* Al1 In4 Sb5 (space group I$\bar{4}$), Cd-on-Al substitution (Cd$_{\mathrm{Al}}$), substituted fraction x = 1/4: r²SCAN+D3(BJ)-ATM (remark: doubtful) substitution energy 0.67 eV
* Cd1 Hg1 S2 (space group Pna2$_{1}$), Se-on-S substitution (Se$_{\mathrm{S}}$) (site 2 of 2), substituted fraction x = 1/16: r2SCAN substitution energy 0.07 eV
* Ca5 Ga1(110) surface (space group P4/mmm), film thickness 5.3 Å: r2SCAN work function Φ 2.78 eV
* Ruddlesden-Popper Sr2TiO4 (space group I4/mmm): TPSS (remark: doubtful: it includes the strain energy of another functional's geometry) E$_{f}$ -3.13 eV/atom; vs expt.: formation enthalpy -2288 kJ/mol (298 K, Kubaschewski's thermochemical tables)
* Ag1 Cr2 S4 (space group I4$_{1}$/amd), Zn-on-Ag substitution (Zn$_{\mathrm{Ag}}$), substituted fraction x = 1/4: LDA (remark: doubtful: it includes the strain energy of another functional's geometry) substitution energy -1.41 eV
* Pb7 S6 Se2 Sn1 (space group P$\bar{1}$), neutral Pb-site vacancy (V$_{\mathrm{Pb}}$) (next to 3 S and 3 Se), simulation box of 32 atoms: HSE06 calculated width of the largest electronic gap close to E$_{F}$ 0.992 eV, calculated E$_{gap}$ (HOMO-LUMO) 0.992 eV
* Bi2Se3 (space group P21/m): PBEsol E$_{f}$ -0.36 eV/atom; vs expt.: Bi2Se3 (R-3m): formation enthalpy -33.45 kcal/mol, or -0.2901 eV/atom (298 K, thermochemical measurement)
* Al1 Cu1 Ir1 Ru1(110) surface (space group P4mm), film thickness 6.1 Å: PBEsol work function Φ 4.94 eV
* Ag4 Ni1 Sc5(110) surface (space group P4/mmm), film thickness 9.3 Å: HSE06 calculated band gap 0.00 eV
* Au3 Cr1 (space group I4/mmm): r2SCAN density of states N(E) averaged over approximately E$_{F}$ ± 0.4 eV 0.272 states/eV per atom, largest on-site spin moment 3.924 μB
* Ir1 Te2 Zr6 (space group P31m), Ti-on-Zr substitution (Ti$_{\mathrm{Zr}}$) (14-fold site), substituted fraction x = 1/18: r2SCAN unit-cell parameter a 7.783 Å, c-axis lattice parameter 3.696 Å, mean dopant–neighbour distance over the 2 closest atoms 2.559 Å, relative change in volume per atom -1.098 %
* Al2 Fe1 Ni1 (space group P4/mmm), Cu-on-Ni substitution (Cu$_{\mathrm{Ni}}$), substituted fraction x = 1/8: PET-OMat-S (machine-learned potential) substitution energy 0.77 eV
* H6 Lu1 Na1 Ru1 (space group F$\bar{4}$3m), neutral Lu-site vacancy (V$_{\mathrm{Lu}}$), 36-atom cell, μ$_{i}$ = μ$_{i}$(pure element): HSE06 (remark: doubtful: it includes the strain energy of another functional's geometry) ΔE$_{f}$ 9.15 eV
* KSb (space group P2_1/c, No. 14), K-site Rb (next to 2 K and 7 Sb), sublattice concentration 1/16: SCAN (remark: doubtful: it includes the strain energy of another functional's geometry) substitution energy 0.04 eV
* A15 Nb$_{3}$Sn, Ta-on-Nb substitution (Ta$_{\mathrm{Nb}}$), substituted fraction x = 1/24: LDA (remark: doubtful: the cells may differ in a second way, such as a distortion that only some of them made, so their differences needn't come from the stated change) density of states N(E) averaged over approximately E$_{F}$ ± 0.4 eV 1.161 states/eV per atom
* Cr4 In1 Ni1 Se8 (space group F$\bar{4}$3m), neutral Se-site vacancy (V$_{\mathrm{Se}}$) (next to 3 Cr and 1 Ni), simulation box of 28 atoms: PBEsol (remark: doubtful) mean outward displacement of first-shell atoms from the defect site 0.231 Å, greatest distance moved by any host atom 0.616 Å
* beta-NaN$_{3}$, C-on-N substitution (C$_{\mathrm{N}}$) (4-fold site), substituted fraction x = 1/39: SevenNet-0 (machine-learned potential) substitution energy 2.42 eV
* Au2 La1 Ni1(001) surface (space group Cmcm), film thickness 11.2 Å: vdW-DF-C09 (remark: doubtful: it includes the strain energy of another functional's geometry) surface energy σ 1.81 J m⁻²
* Sc5SbTe4 (space group I4/m): PET-OMat-S (machine-learned potential) minimum optical phonon frequency ω$_{min}$ at the Γ point (imaginary modes negative) 47.69 cm-1
* Y2ScGaN4 (space group C2/m), neutral Sc-on-Ga antisite, 32-atom cell: HSE06 calculated width of the largest electronic gap close to E$_{F}$ 1.472 eV, calculated E$_{gap}$ (HOMO-LUMO) 1.472 eV
* Bi1 Hf9 Si5 (space group Cmmm), two dopants in close proximity: r2SCAN density of states N(E) averaged over approximately E$_{F}$ ± 0.4 eV 0.560 states/eV per atom, E$_{int}$ of the pair (< 0 for attraction) 0.134 eV
* Hf2NiP (space group P21/m), (010) surface, 5.3 Å film: PBEsol density of states N(E) averaged over approximately E$_{F}$ ± 0.2 eV 1.066 states/eV per atom
* LaIn3Bi2 (space group C2/c), (001) surface, 18.4 Å film: PBEsol surface energy σ 0.40 J m⁻²
* C1 Ge3 Sn4 (space group P$\bar{4}$3m): AM05 (remark: doubtful: it includes the strain energy of another functional's geometry) E$_{f}$ 0.37 eV/atom
* Ca3 Ge4 Ir2 (space group C2/m): PBEsol Debye temperature derived from elastic moduli 298.5 K
* Ir2 Pd1 Si2(100) surface (space group P4/mbm), film thickness 7.0 Å: r2SCAN mean distance to the closest neighbouring atom 2.383 Å, slab thickness d between the centres of the outermost atoms 5.578 Å, shortest nearest-neighbor distance 2.353 Å
* Rh3 Ta1(0001) surface (space group R$\bar{3}$m), film thickness 17.7 Å: PBEsol work function Φ 5.04 eV
* Ga1 In1 Se2 (space group Pmma), Cd-on-In substitution (Cd$_{\mathrm{In}}$), substituted fraction x = 1/8: r²SCAN+D3(BJ) substitution energy 0.86 eV
* Na3TaS4 (space group I-42m), (100) surface, 6.2 Å film: r2SCAN surface energy σ 0.22 J m⁻²
* Ca2MgS3 (space group P-3m1): r2SCAN volume per atom 21.2 Å3/atom
* Ge1 S4 Se1 Sn4 (space group Cm), Sb-on-Sn substitution (Sb$_{\mathrm{Sn}}$) (site 1 of 4), substituted fraction x = 1/12: HSE06 calculated E$_{gap}$ (HOMO-LUMO) 0.000 eV
* D019 MoIr$_{3}$, Cr-on-Ir substitution (Cr$_{\mathrm{Ir}}$), substituted fraction x = 1/18: PBEsol density of states N(E) averaged over approximately E$_{F}$ ± 0.4 eV 0.582 states/eV per atom